{"compound": "In6CuCoPd8", "space_group": "I4/mmm", "method": "SOGGA", "magnetic moment [μB/atom]": 0.11}
{"compound": "MgMn3SeSTe2", "space_group": "Cm", "system": "on the lattice of MgCd3SeSTe2", "method": "HSE", "magnetic moment [μB/atom]": 1.88}
{"compound": "PuNa2Cl6", "space_group": "C2/m", "method": "PBEsol+U+D4", "magnetic moment [μB/atom]": 0.44}
{"compound": "ZrCoNi6", "space_group": "P4/mmm", "method": "GGA-PBEsol", "magnetic moment [μB/atom]": 0.44}
{"compound": "PuRb2O2Cl4", "space_group": "C2/m", "method": "PBEsol+U", "magnetic moment [μB/atom]": 0.22}
{"compound": "Ti2SrEuO6", "space_group": "I-42m", "system": "at p = 2 GPa", "method": "HSE", "magnetic moment [μB/atom]": 0.70}
{"compound": "NiRu3Co2", "space_group": "Amm2", "method": "GGA-PBEsol", "magnetic moment [μB/atom]": 0.31}
{"compound": "Ni3In", "space_group": "P63/mmc", "system": "+4.5% biaxial strain in the (0001) plane, other dimensions held", "method": "r²SCAN", "magnetic moment [μB/atom]": 0.22}
{"compound": "Pt4CoNi3", "space_group": "C2/m", "method": "optPBE-vdW", "magnetic moment [μB/atom]": 0.65}
{"compound": "GaCo4", "space_group": "I4/m", "system": "-1.2% (001) biaxial strain", "method": "r²SCAN", "magnetic moment [μB/atom]": 1.33}
{"compound": "BaCoO2H", "space_group": "P4/mmm", "method": "AM05", "magnetic moment [μB/atom]": 0.41}
{"compound": "IrAsO2F6", "space_group": "Cmmm", "method": "MS1", "magnetic moment [μB/atom]": 0.20}
{"compound": "pyrochlore Ru2Lu2O7", "method": "MVS", "magnetic moment [μB/atom]": 0.36}
{"compound": "Ni4Pd4Fe", "space_group": "C2/m", "system": "(100)-plane biaxial strain: +2%, cell clamped out of plane", "method": "r²SCAN", "magnetic moment [μB/atom]": 0.89}
{"compound": "MnGeTe3", "space_group": "R-3", "system": "(0001)-layered antiferromagnetic order", "method": "HSE", "magnetic moment [μB/atom]": 0.00}
{"compound": "Pd3Co", "space_group": "P63/mmc", "experimental value": "Pd3Co (alloy, Fm-3m): saturation moment per atom = 0.85 μB (magnetic induction)", "method": "r²SCAN", "magnetic moment [μB/atom]": 0.79}
{"compound": "Ti3Si", "space_group": "Fm-3m", "method": "r²SCAN+SOC", "magnetic moment [μB/atom]": 0.45}
{"compound": "NiAuPt4Co2", "space_group": "P4mm", "method": "HSE", "magnetic moment [μB/atom]": 0.85}
{"compound": "MnF6", "space_group": "R-3", "method": "r²SCAN", "magnetic moment [μB/atom]": 0.14}
{"compound": "CsK2MnO4", "space_group": "I-42m", "method": "mBJ", "magnetic moment [μB/atom]": 0.25}
{"compound": "Cu4Ti3", "space_group": "I4/mmm", "method": "LDA", "magnetic moment [μB/atom]": 0.01}
{"compound": "CuDy2O4", "space_group": "I4/mmm", "method": "GGA-PBEsol", "magnetic moment [μB/atom]": 1.45}
{"compound": "weberite-type CrNiNa2F7", "system": "-1.5% (001) biaxial strain", "method": "r²SCAN", "magnetic moment [μB/atom]": 0.45}
{"compound": "PtCoRh6", "space_group": "Cmmm", "method": "HSE03", "magnetic moment [μB/atom]": 0.57}
{"compound": "MnSrBaO4", "space_group": "I4mm", "method": "MS-PBEl", "magnetic moment [μB/atom]": 0.00}
{"compound": "TaRuPb2O6", "space_group": "P4/mmm", "system": "at p = 5 GPa", "method": "LDA", "remark": "doubtful: the smearing may have much effect on the result", "magnetic moment [μB/atom]": 0.00}
{"compound": "Rh2USi2", "space_group": "I4/mmm", "system": "+1.2% (110) biaxial strain", "method": "optB86b-vdW", "magnetic moment [μB/atom]": 0.00}
{"compound": "Cd3CrTe4", "space_group": "P-43m", "system": "in the unit cell of CrCu3Te4", "method": "MGGAC", "magnetic moment [μB/atom]": 0.50}
{"compound": "CoAg", "space_group": "P4/nmm", "system": "on the lattice of CoPt", "method": "HSE", "magnetic moment [μB/atom]": 0.99}
{"compound": "MnB4", "space_group": "Pnnm", "system": "+3% biaxial strain in the (100) plane, other dimensions held", "method": "MS0", "magnetic moment [μB/atom]": 0.13}
{"compound": "CoLiNaS2", "space_group": "Cm", "method": "GGA-PBEsol", "magnetic moment [μB/atom]": 0.00}
{"compound": "CuUKS3", "space_group": "Cmcm", "system": "under uniaxial strain of +1.5% in the [001] direction, other dimensions fixed", "method": "GGA-PBEsol", "magnetic moment [μB/atom]": 0.33}